monoclinic magnesium cadmium zinc selenide MgCd2ZnSe4 (space group Pm, monoclinic), pressure: 0.5 GPa / GW (G0W0 from r2SCAN) / calculated band-gap energy 2.3 eV
γ-CuI (space group F-43m), at 0.5 GPa / DFT (PBEsol) / calculated band-gap energy 1.2 eV; vs measured: CuI (sphalerite, F-43m) at ambient pressure: band gap = 3.06 eV (298 K)
hexagonal intermetallic AlZnSn (space group P63mc, hexagonal) / hybrid DFT (HSE06) / calculated band-gap energy 0.0 eV
orthorhombic tantalum zirconium carbide TaZrC2 (space group Pmmn, orthorhombic) / DFT (r2SCAN) / calculated band-gap energy 0.0 eV
trigonal tin indium selenide SnIn4Se7 (space group P-3m1, trigonal) / HISS / calculated band-gap energy 0.0 eV
rhombohedral AlCdSbSe (space group R3m, rhombohedral), biaxial ε∥ = -2%, (0001) plane / CAM-B3LYP / calculated band-gap energy 3.6 eV
ScInN2 (space group Pmm2) / hybrid DFT (HSE06) / calculated band-gap energy 2.5 eV
ZrSiO4 (space group I41/amd) / TPSSh / calculated band-gap energy 5.8 eV; vs measured: band gap = 6.5 eV (body-centred tetragonal, approximate experimental value)
Sc2O2Se (space group P-3m1) / GAM / calculated band-gap energy 1.0 eV
CuGaO2 (space group Pna21) / B1WC / calculated band-gap energy 1.2 eV; vs measured: band gap = 1.47 eV (powder, diffuse reflectance absorption edge)
hexagonal GaW4GeC2 (space group P-6m2, hexagonal), constrained to the V4GaGeC2 lattice / MS0 / calculated band-gap energy 0.0 eV
tetragonal zirconium aluminum selenide ZrAlSe (space group P4/nmm, tetragonal) / DFT (r2SCAN) / calculated band-gap energy 0.0 eV
rock-salt scandium monosulphide, ε_[110] = +1.2%, uniaxial / DFT (PBEsol) / calculated band-gap energy 0.0 eV; vs measured: unstrained ScS (Fm-3m): band gap = 0 eV (metallic, no gap)
rhombohedral lithium lead antimonide Li4PbSb2 (space group R-3m, rhombohedral) / PBEsol+SOC / calculated band-gap energy 0.4 eV
tetragonal intermetallic NiCuIn4 (space group P4/mmm, tetragonal), constrained to the NiAuIn4 lattice / hybrid DFT (HSE06) / calculated band-gap energy 0.0 eV
Pd3AgAu2O6 (space group P2/m) / DFT (PBEsol) / calculated band-gap energy 0.0 eV
triclinic Mg2AsP7 (space group P1, triclinic), biaxial ε∥ = -2%, (001) plane / DFT (PBEsol) / calculated band-gap energy 0.2 eV
rhombohedral lanthanum gallium oxide (space group R-3c, rhombohedral) / hybrid DFT (HSE06) / calculated band-gap energy 5.5 eV; vs measured: LaGaO3 (orthorhombic perovskite, Pnma): band gap = 4.4 eV
monoclinic intermetallic LaHf2Hg3In6 (space group C2/m, monoclinic) / hybrid DFT (HSE06) / calculated band-gap energy 0.0 eV
Sn2Ge3SSe4 (space group R3m) / DFT (r2SCAN) (remark: doubtful: it relaxed to a cell whose proportions differ from the given one's by over 8%) / calculated band-gap energy 0.4 eV
trigonal iron hafnium antimonide FeHfSb2 (space group P-3m1, trigonal) / mTASK / calculated band-gap energy 0.0 eV
tetragonal magnesium cadmium oxide MgCd4O5 (space group I-4, tetragonal), ε_[001] = -1.5%, uniaxial / r2SCAN+D4 / calculated band-gap energy 0.7 eV
P2Se3 (space group P-3m1) / r2SCAN+D3(BJ) / calculated band-gap energy 0.2 eV
LuTaO4 (space group P2/c), +2.4% uniaxial strain along [010], other dimensions held / DD-RSH-CAM (remark: doubtful: the step to a band edge, which was taken from another method's bands, may not hold here) / calculated band-gap energy 7.3 eV
chalcopyrite ZnSnP2 (space group I-42d), +2% biaxial strain in the (001) plane / hybrid DFT (HSE06) / calculated band-gap energy 1.5 eV; vs measured: unstrained ZnSnP2 (I-42d): band gap = 1.66 eV
tetragonal intermetallic Ag2Cu3Zn (space group P4/mmm, tetragonal) / HISS+SOC / calculated band-gap energy 0.0 eV
8H-zinc monosulfide (space group P63mc, hexagonal), biaxial ε∥ = -3.6%, (10-10) plane / HISS / calculated band-gap energy 4.0 eV; vs measured: unstrained ZnS (8H, P63mc): band gap = 3.83 eV
cubic barium difluoride (space group Fm-3m, cubic) / hybrid DFT (HSE06) / calculated band-gap energy 8.8 eV; vs measured: band gap = 10.59 eV (fluorite, low temperature)
delafossite copper indium oxide (space group R-3m, rhombohedral), uniaxial ε_[11-20] = +1.5%, ε⊥ = 0 / hybrid DFT (HSE06) / calculated band-gap energy 1.6 eV
rhombohedral Al4GaPSb4 (space group R3m, rhombohedral), +3% (0001) biaxial strain, out-of-plane dimension fixed / WC (remark: doubtful: the gap is so narrow that the bands may be crossed or inverted) / calculated band-gap energy 0.1 eV
rhombohedral Sr4OSe3 (space group R-3m, rhombohedral) / optB86b-vdW / calculated band-gap energy 2.1 eV
tetragonal Ta8Si3Ge (space group P422, tetragonal) / OFR2 / calculated band-gap energy 0.0 eV